Formula & Space group & Case & Theory & Remark & Result & observed \\
\hline
Y₃Au₂Ga & P4/mmm, tetragonal & -0.75% uniaxial strain along [100] & HSE06 & without LO-TO splitting & highest-frequency Γ mode without LO–TO splitting 172 cm-1 & - \\
ordered Si₀.₅Ge₀.₅O₂ & C2/c, monoclinic & - & CAM-B3LYP+SOC & doubtful: it includes the strain energy of another functional's geometry & SiO₂–GeO₂ mixing energy (C2/c endmembers as reference) 8.250 meV atom⁻¹ & - \\
Ta₂WNb₂ & I4mm, tetragonal & - & r2SCAN+SOC & - & V/N 17.5 Å3/atom & - \\
HfTi5Mo2Ga4 & C2/m & - & PET-OMAD-S (machine-learned potential) & - & lowest optical phonon frequency at Γ (imaginary shown as negative) 71.18 cm-1 & - \\
TiAuZn2 & Fm-3m & - & PBEsol & - & calculated energy band gap 0.00 eV & - \\
Ba₂Sc₂Ag₂S₄TeSe & Amm2, orthorhombic & - & rMS-RPBEl & - & reciprocal of the direction-averaged inverse hole effective mass 0.568 m_e & - \\
HgSnSe & P3m1 & - & optPBE-vdW & - & reciprocal of the direction-averaged inverse hole effective mass 0.437 m_e; Hill shear modulus 6.27 GPa; Hill-averaged Young's modulus 16.80 GPa; C11 40.77 GPa; C12 19.87 GPa & - \\
NaMoIn2F6 & Fm-3m & - & HISS & - & electron band mass 0.45 m_e & - \\
ordered TcAs₁.₅P₂.₅ & P1, triclinic & - & r2SCAN & - & electron band mass 0.63 m_e & - \\
Hf₂VC₂ & R3̄m, rhombohedral & - & MS1 & - & average DOS within approximately ±0.2 eV of the Fermi level 0.601 states/eV per atom & - \\
RaAuOF & P4/nmm, tetragonal & - & PBEsol & without LO-TO splitting & highest-frequency Γ mode without LO–TO splitting 340 cm-1 & - \\
Ti₅W & Cmmm, orthorhombic & - & r2SCAN & doubtful: it includes the strain energy of another functional's geometry & ΔHf 0.06 eV/atom & - \\
MgNiPdAl & I4/mmm & - & PET-OMat-S (machine-learned potential) & - & ΔHf -0.62 eV/atom & - \\
AgAuS₂ & C2/m, monoclinic & - & r2SCAN+SOC & - & V/N 21.2 Å3/atom & - \\
La2TaNbS8 & C2 & - & MS1 & - & electron band mass 0.58 m_e & - \\
BaSrPdGa & R3m, rhombohedral & at 6 GPa & HSE06 & - & V/N 25.1 Å3/atom & - \\
AuAlS₂ & Pccm, orthorhombic & - & rev-vdW-DF2 & - & reciprocal of the direction-averaged inverse hole effective mass 0.311 m_e; Hill shear modulus 16.74 GPa; Hill-averaged Young's modulus 41.76 GPa; ΔE relative to R3̄m 59.69 meV atom⁻¹; VRH Poisson's ratio 0.247 & - \\
α-V₂O₅ & - & - & PBEsol & without LO-TO splitting & highest-frequency Γ mode without LO–TO splitting 1032 cm-1 & highest zone-centre phonon 996 cm⁻¹ (layered V2O5 (PDF 41-1426), powder, operando Raman spectroscopy) \\
SnGePb6 & P3m1 & - & LDA & without LO-TO splitting & highest-frequency Γ mode without LO–TO splitting 179 cm-1 & - \\
YAg & Cmcm, orthorhombic & - & PBEsol & - & V/N 23.7 Å3/atom & YAg (Pm-3m): volume 23.70 Å³/atom (diffraction) \\
HfGe₂Si₃N₈ & R3̄m, rhombohedral & - & PBEsol & without LO-TO splitting & highest-frequency Γ mode without LO–TO splitting 894 cm-1 & - \\
MgZnGa & I4mm, tetragonal & - & r2SCAN & - & ΔHf 0.00 eV/atom & - \\
Cs₂PbMnBr₆ & P3̄m1, trigonal & - & LDA & - & largest local spin magnetic moment μ_spin 4.267 Bohr magnetons & - \\
CsRbS & R3̄m, rhombohedral & - & SCAN & - & electron band mass 0.36 m_e & - \\
rutile IrO₂ & - & +1% uniaxial strain along [100] & r2SCAN+SOC & - & V/N 10.7 Å3/atom & unstrained IrO2 (P42/mnm): volume 10.68 Å³/atom (diffraction) \\
Cs₂RbZn₃H₉ & R3̄m, rhombohedral & - & HSE06 & - & calculated lowest direct band-gap energy E_dir 1.900 eV & - \\
BaSr₅Si₂O₁₀ & Fmm2, orthorhombic & -2.4% biaxial strain in the (001) plane & PBEsol & - & calculated energy band gap 3.59 eV & - \\
BaLa₂O₃ & P3̄m1, trigonal & - & PBEsol & - & average DOS within approximately ±0.2 eV of the Fermi level 0.365 states/eV per atom & - \\
TiNbIr₆ & P4/mmm, tetragonal & - & HSE06 & - & calculated energy band gap 0.00 eV & - \\
NaScCu2Cl6 & R-3 & - & HSE06 & - & ΔHf -1.58 eV/atom & - \\
CaAu2Si2 & I4/mmm & - & OFR2 & - & average DOS within approximately ±0.2 eV of the Fermi level 0.272 states/eV per atom & - \\
BaIr₂As₂ & I4/mmm, tetragonal & - & PET-MAD-S 1.6 (machine-learned potential) & - & Hill shear modulus 44.46 GPa; Hill-averaged Young's modulus 114.0 GPa; C11 190.0 GPa; C12 62.63 GPa; C13 50.38 GPa; C33 109.5 GPa & - \\